Crystal; Symmetry; System; Method; Remark; Result; experiment
zinc-blende CaO; -; -; PET-OMAD-S (machine-learned potential); -; "average lattice thermal conductivity at 300 K 42.27 W/(m·K); isotopically pure lattice thermal conductivity κ_pure at 300 K, averaged over x, y and z 43.44 W/(m·K)"; CaO (Fm-3m): thermal conductivity = 14 W/(m K) (ceramic, pore-free)
InGa2PBi2; I-4m2, #119; -; r²SCAN; "doubtful; metallic, and in good metals electrons carry most of the heat; the lattice part leaves out scattering by electrons, so may be too high"; "average lattice thermal conductivity at 300 K 3.177 W/(m·K); phonon thermal conductivity along the c-axis at 300 K 2.404 W/(m·K); isotopically pure lattice thermal conductivity κ_pure at 300 K, averaged over x, y and z 3.184 W/(m·K)"; -
beta-GaN; -; at 8 GPa; r²SCAN; -; "average lattice thermal conductivity at 300 K 267.1 W/(m·K); isotopically pure lattice thermal conductivity κ_pure at 300 K, averaged over x, y and z 369.1 W/(m·K)"; GaN (wurtzite, P63mc) at ambient pressure: thermal conductivity = 2.3 W/(cm K)
ordered Ga0.2Al0.8N; R3m, #160; at 2 GPa; r²SCAN; -; "average lattice thermal conductivity at 300 K 145.1 W/(m·K); κ_L perpendicular to c at 300 K 184.4 W/(m·K); isotopically pure lattice thermal conductivity κ_pure at 300 K, averaged over x, y and z 150.8 W/(m·K)"; -
NaCaSeCl; R3m; -; r²SCAN; -; "average lattice thermal conductivity at 300 K 1.673 W/(m·K); κ_L perpendicular to c at 300 K 1.976 W/(m·K); phonon thermal conductivity along the c-axis at 300 K 1.067 W/(m·K); isotopically pure lattice thermal conductivity κ_pure at 300 K, averaged over x, y and z 1.686 W/(m·K)"; -
Mg3N2; R-3c; -1% uniaxial strain along [0001]; PET-MAD-S 1.6+D3(BJ) (machine-learned potential); -; "average lattice thermal conductivity at 300 K 16.04 W/(m·K); κ_L perpendicular to c at 300 K 15.36 W/(m·K); phonon thermal conductivity along the c-axis at 300 K 17.41 W/(m·K); isotopically pure lattice thermal conductivity κ_pure at 300 K, averaged over x, y and z 16.70 W/(m·K)"; -
1T-SnSe2; P-3m1, #164; +4.5% uniaxial strain along [11-20]; r²SCAN+D3(BJ); doubtful; "average lattice thermal conductivity at 300 K 5.380 W/(m·K); phonon thermal conductivity along the c-axis at 300 K 1.287 W/(m·K); isotopically pure lattice thermal conductivity κ_pure at 300 K, averaged over x, y and z 5.460 W/(m·K)"; unstrained SnSe2 (P-3m1): thermal conductivity = 0.9 W/(m K) (single crystal, along c, 300 K, laser flash)
ordered In0.75Ga0.25As; P-4m2, #115; -; PET-OMat-S (machine-learned potential); -; "average lattice thermal conductivity at 300 K 13.74 W/(m·K); κ_L perpendicular to c at 300 K 14.15 W/(m·K); phonon thermal conductivity along the c-axis at 300 K 12.91 W/(m·K); isotopically pure lattice thermal conductivity κ_pure at 300 K, averaged over x, y and z 13.78 W/(m·K)"; In0.75Ga0.25As (alloy, F-43m): thermal conductivity = 8 W/(m K) (polycrystal, 300 K)
Ga2BAs3; P3m1; -; PET-OMat-S (machine-learned potential); -; "average lattice thermal conductivity at 300 K 17.03 W/(m·K); κ_L perpendicular to c at 300 K 17.34 W/(m·K); phonon thermal conductivity along the c-axis at 300 K 16.41 W/(m·K); isotopically pure lattice thermal conductivity κ_pure at 300 K, averaged over x, y and z 17.34 W/(m·K)"; -
delafossite CuAlO2; R-3m, #166; -3% biaxial strain in the (11-20) plane; PET-MAD-S 1.6 (machine-learned potential); -; "average lattice thermal conductivity at 300 K 68.15 W/(m·K); κ_L perpendicular to c at 300 K 61.93 W/(m·K); phonon thermal conductivity along the c-axis at 300 K 80.58 W/(m·K); isotopically pure lattice thermal conductivity κ_pure at 300 K, averaged over x, y and z 69.55 W/(m·K)"; unstrained CuAlO2 (delafossite, R-3m): thermal conductivity = 3.5 W/(m K) (298 K)
Zn2SO; P-4m2; -; r²SCAN; doubtful; average lattice thermal conductivity at 300 K 18.02 W/(m·K); -
BeHgS2; P-4m2, #115; -; r²SCAN; -; "average lattice thermal conductivity at 300 K 4.026 W/(m·K); κ_L perpendicular to c at 300 K 5.210 W/(m·K); isotopically pure lattice thermal conductivity κ_pure at 300 K, averaged over x, y and z 4.049 W/(m·K)"; -
PNO; P-4, #81; -; PET-OMat-S (machine-learned potential); -; "average lattice thermal conductivity at 300 K 27.89 W/(m·K); κ_L perpendicular to c at 300 K 31.54 W/(m·K); phonon thermal conductivity along the c-axis at 300 K 20.60 W/(m·K); isotopically pure lattice thermal conductivity κ_pure at 300 K, averaged over x, y and z 27.91 W/(m·K)"; -
BaZnOS; Cmcm, #63; -; PET-MAD-S 1.6+D3(BJ) (machine-learned potential); -; "average lattice thermal conductivity at 300 K 3.843 W/(m·K); isotopically pure lattice thermal conductivity κ_pure at 300 K, averaged over x, y and z 3.873 W/(m·K)"; -
ordered Zn0.25Hg0.75Te; P-43m, #215; -; r²SCAN; doubtful; "average lattice thermal conductivity at 300 K 1.006 W/(m·K); isotopically pure lattice thermal conductivity κ_pure at 300 K, averaged over x, y and z 1.008 W/(m·K)"; -
PbSb2O6-type SrSb2O6; -; -; PET-OMat-S+D3(BJ) (machine-learned potential); -; "average lattice thermal conductivity at 300 K 9.525 W/(m·K); κ_L perpendicular to c at 300 K 11.79 W/(m·K); phonon thermal conductivity along the c-axis at 300 K 4.990 W/(m·K); isotopically pure lattice thermal conductivity κ_pure at 300 K, averaged over x, y and z 9.576 W/(m·K)"; -